With vdW-DF-cx, we obtain for KCdCl$_{2}$Br in No. 123 a mean atomic volume of 29.4 Å^3/atom.
With DFT-r2SCAN, we obtain for BeCd$_{2}$O$_{3}$ in No. 44 (ε$_{biax}$ = -2.4% in the (001) plane) (remark: without LO-TO splitting) a highest phonon wavenumber at q = 0 (without LO–TO splitting) of 770 cm⁻¹.
With DFT-PBEsol, we obtain for Pt$_{5}$InGe in No. 123 a bulk elastic modulus of 218 GPa.
With DFT-PBEsol, we obtain for AgGaGeSeS3 in P1 (remark: without LO-TO splitting) a highest phonon wavenumber at q = 0 (without LO–TO splitting) of 373 cm⁻¹.
Calculations on Ga$_{4}$Al$_{3}$PAs$_{6}$ in No. 160 (uniaxial [0001] strain of -3%) with DFT-HSE06 yield a theoretical E$_{g}$ of 1.59 eV.
With DFT-PBEsol, we obtain for Cd$_{2}$Sn$_{2}$BiAs$_{3}$ in No. 5 a ΔE$_{f}$ of -0.02 eV per atom.
With WC, we obtain for NaMnSb in No. 129 (uniaxial [100] strain of -1.5%) a highest spin moment of any atom of 3.912 Bohr magnetons. Experimentally, unstrained NaMnSb (P4/nmm) has an ordered moment of 4.08 μB (for Mn, at 24 K, by neutron diffraction).
With DFT-PBEsol, we obtain for GaAl$_{3}$N$_{2}$Sb$_{2}$ in No. 156 a ΔE$_{f}$ of -0.29 eV per atom.